Within DFT (PBEsol), In2Sc3N5 (space group Immm) is found to have a volume of 11.8 Å³/atom.

Al1 As7 Ga6 (space group R3m) (-1.5% axial strain in the [1$\bar{1}$00] direction) was studied in PET-OMAD-S (machine-learned potential), where its volume equals 22.6 Å³/atom.

Ge3 Pb1 Si2 (space group Cm) ((100)-plane biaxial strain: +2.25%) was studied in DFT (PBEsol), where its volume equals 24.8 Å³/atom.

hexagonal InFeO$_{3}$ was studied in MACE-MPA-0 (machine-learned potential), where its volume equals 12.4 Å³/atom. In the lab, it shows a volume of 11.67 Å³/atom (296 K, diffraction).

Within DFT (PBE), GeSiO4 (space group Imm2) (at 7.5 GPa) is found to have a volume of 15.8 Å³/atom.

Within MEAM (force field), aluminium nitride (+1% axial strain in the [0001] direction) is found to have a volume of 10.5 Å³/atom. Measurements on unstrained AlN (P63mc) find a volume of 10.43 Å³/atom (diffraction).

gamma-HMnO$_{2}$ was studied in r2SCAN meta-GGA, where its volume equals 8.4 Å³/atom. In the lab, it shows a volume of 8.45 Å³/atom (diffraction).

ε-diindium trisulfide ((0001)-plane biaxial strain: +2.4%) was studied in revPBE+D3, where its volume equals 23.0 Å³/atom. Experiment gives unstrained In2S3 (R-3c) a volume of 21.83 Å³/atom (diffraction).

Within PW91, GeBiSbTe4 (space group I-4m2) is found to have a volume of 34.0 Å³/atom.

Within DFT (PBE), La2YScO6 (space group Pm) is found to have a volume of 16.8 Å³/atom.

Within MACE-MPA-0 (machine-learned potential), Al1 Ga5 N6 (space group P3m1) (+0.5% axial strain in the [11$\bar{2}$0] direction) is found to have a volume of 11.6 Å³/atom.

Within WC, BST 50/50 (space group Fm$\bar{3}$m) ((001)-plane biaxial strain: +3%) is found to have a volume of 12.8 Å³/atom.